Calculated properties

When Li6YLuAs4 [C2/m] (+3% biaxial strain in the (100) plane) is calculated with r2SCAN meta-GGA, the computed smallest direct gap is 0.481 eV.
When TlAlPAs [Cc] is calculated with r2SCAN meta-GGA, the lowest optical phonon at the zone centre (negative if imaginary) is 49.89 cm⁻¹.
We ran HSE06 hybrid DFT on Mg3HgS4 [P-43m, No. 215] (at p = 4 GPa) and found that its computed band gap is 3.2 eV.
We ran optB88-vdW on Ag2Zn [I4/mmm] and found that its density of states within about 0.2 eV of the Fermi level is 0.285 states/eV per atom and its mean Fermi velocity is 11.56 10⁵ m/s.
We ran HSE12 on Ti2AgAl3 [Cmmm] and found that its bulk modulus is 119 GPa.
When CaAcGaO4 [I4mm] is calculated with MACE-MPA-0 (machine-learned potential), the shear modulus (Hill average) is 61.58 GPa, the Young's modulus (Hill average) is 159.7 GPa, the elastic constant C11 is 201.6 GPa, the elastic constant C12 is 106.5 GPa, the elastic constant C13 is 97.10 GPa and the elastic constant C33 is 177.1 GPa.
Experimentally, unstrained Si (Fd-3m) has a volume of 20.02 Å³/atom (300 K, diffraction). When hexagonal diamond Si [P63/mmc] (+0.5% uniaxial strain along [0001]) is calculated with GGA-PBEsol, the volume is 20 Å³/atom.
We ran DFT-LDA on CaPtPb2O6 [Cmmm, No. 65] (remark: doubtful) and found that its density of states within about 0.2 eV of the Fermi level is 0.288 states/eV per atom.
When CsLi2P [R-3m, No. 166] is calculated with AM05, the hole mass (harmonic mean over directions) is 0.456 m_e.
When Pt10InGa [C2/m, No. 12] is calculated with GGA-PBEsol, the longitudinal speed of sound in a polycrystal is 4.191 km/s, the transverse speed of sound in a polycrystal is 1.851 km/s and the elastic Debye temperature is 250.8 K.
When CaPd2Sn [R-3m, No. 166] (uniaxially strained by +4.5% along [1-100], zero transverse strain) is calculated with MVS, the computed band gap is 0.0 eV.
When Mo4GeSn3 [P-6m2, No. 187] is calculated with GGA-PBEsol, the elastic Debye temperature is 364.6 K.